DFT results

Formula & Symmetry & System & experimental value & Method & Cell volume per atom [Å³/atom] \\
\hline
HfVWN$_3$ (hafnium vanadium tungsten nitride) & P3m1, #156 & at 4.5 gigapascals & - & MACE-MPA-0 (machine-learned potential) & 10.2 \\
In$_5$AlN$_6$ (indium aluminum nitride) & Cm, #8 & - & - & GFN1-xTB (tight binding) & 16.5 \\
zircon-type O$_4$PSc & - & under biaxial strain of -1% in the (001) plane & unstrained O4PSc (I41/amd): volume 10.43 Å³/atom (diffraction) & PET-OMat-S (machine-learned potential) & 10.7 \\
Ba$_2$IrMnO$_6$ (barium iridium manganese oxide) & I4/mmm, #139 & - & - & PBE+U & 14.1 \\
Mg$_3$ZnO$_4$ (magnesium zinc oxide) & P$\bar{3}$m1, #164 & P$\bar{3}$m1-ordered, unlike-pair fraction 25% & - & rigid-ion Morse (force field) & 11.2 \\
GaScAl$_2$O$_6$ (gallium scandium aluminum oxide) & R3, #146 & under biaxial strain of -1.5% in the (0001) plane & - & PET-MAD-S 1.6+D3(BJ) (machine-learned potential) & 9.3 \\
LaBiAl2O6 & I-42m & +1.2% biaxial strain in the (001) plane & - & PBE & 11.2 \\
BHfNTi & R3m, #160 & under biaxial strain of -0.5% in the (0001) plane & - & PBE & 11.6 \\
Hf$_3$Ti$_2$N$_5$ (hafnium titanium nitride) & R$\bar{3}$m, #166 & -1% [0001] uniaxial strain & - & PBE & 10.8 \\
Ru2CoPdSi8 & R3m & at 9 GPa & - & PBEsol & 13.7 \\
α-CNb$_2$ & Pnma, #62 & under biaxial strain of +1.5% in the (001) plane & - & PET-OMAD-S (machine-learned potential) & 14.0 \\
VAs3O9 & Cc & - & - & PBE+U & 16.6 \\
SrMnTiSe4 & Imma & - & - & PET-OMat-S (machine-learned potential) & 26.4 \\
Al$_2$AsP & R3m, #160 & - & - & r2SCAN & 21.7 \\
NbZrTi$_2$Si$_4$ (niobium zirconium titanium silicide) & Pmmm, #47 & +0.8% [001] uniaxial strain & - & PET-OMAD-S (machine-learned potential) & 15.5 \\
alpha-SnO & P4/nmm & - & volume 18.13 Å³/atom (296 K, diffraction) & PBE+D3(BJ) & 17.5 \\
ZrNb$_2$N$_3$ (zirconium niobium nitride) & Immm, #71 & under biaxial strain of -2% in the (001) plane & - & PBEsol & 10.7 \\
SrTaNb$_2$O$_6$ (strontium tantalum niobium oxide) & Amm2, #38 & - & - & LDA & 12.3 \\
intermetallic Ru$_4$IrNi$_3$ & Fmm2, #42 & under biaxial strain of -2% in the (010) plane & - & PBEsol & 12.2 \\
Pb2Sn2Se3S & I4/mmm & at 1.5 GPa & - & LDA & 25.3 \\
CdS$_6$Te$_2$Zn$_7$ & P3m1, #156 & - & - & PET-OMat-S (machine-learned potential) & 23.2 \\
Mg$_{14}$AgSb (magnesium silver antimonide) & P$\bar{6}$m2, #187 & +2% [0001] uniaxial strain & - & SevenNet-l3i5 (machine-learned potential) & 22.5 \\
Hf$_2$ZrO$_6$ (hafnium zirconium oxide) & P$\bar{3}$m1, #164 & at 5 gigapascals & - & r2SCAN & 10.6 \\
InAlO3 & R32 & - & - & LDA & 10.4 \\
LiGaO2 & Pna21 & -1% uniaxial strain along [010] & unstrained LiGaO2 (Pna21): volume 10.75 Å³/atom (diffraction) & MACE-MPA-0+D3(BJ) (machine-learned potential) & 10.9 \\
SiSn & Imm2, #44 & - & - & PBE & 29.4 \\
alpha-Ti & P6$_3$/mmc, #194 & under biaxial strain of +0.5% in the (0001) plane & unstrained Ti (P63/mmc): volume 17.66 Å³/atom (diffraction) & PBE & 17.5 \\
Ba2SrTi3O9 & Cmmm & +1% biaxial strain in the (001) plane & - & rigid-ion Morse (force field) & 12.7 \\
Ag$_3$Br$_2$Cl$_2$Li & P4mm, #99 & -1% [100] uniaxial strain & - & PBE & 22.9 \\
Y$_5$ScTa$_2$O$_{14}$ (yttrium scandium tantalum oxide) & C2/m, #12 & - & - & SevenNet-l3i5 (machine-learned potential) & 13.2 \\
intermetallic AuZn$_2$ & Fm$\bar{3}$m, #225 & - & - & PET-MAD-S 1.6 (machine-learned potential) & 18.5 \\
Cs$_2$RbI$_3$ (cesium rubidium iodide) & I4/mmm, #139 & - & - & PBE+D3(BJ) & 54.7 \\